When Ba3Ho2P4S16 [Pbcn] (on the r2SCAN structure) is calculated with DFT-HSE06 (remark: 4f levels left out), the calculated minimum direct band gap is 3.42 eV.

When monoclinic GeP (on the r2SCAN+rVV10 structure) is calculated with G0W0@HSE06, the calculated minimum direct band gap is 1.52 eV. As measured, it has a band gap of 0.9 eV.

We ran DD-RSH-CAM with spin-orbit coupling on M'-O4TaY (on the r2SCAN structure) and found that its calculated minimum direct band gap is 7.36 eV. When O4TaY (C2/c) is measured, the optical gap is 5.0 eV (single crystal, absorption edge from Tauc plots of polarized transmittance).

We ran G0W0@r2SCAN on chalcopyrite As2CdSi (on the r2SCAN structure) and found that its calculated minimum direct band gap is 1.51 eV. Experiment gives As2CdSi (I-42d) a band gap of 1.52 eV (chalcopyrite, 300 K, direct, undoped).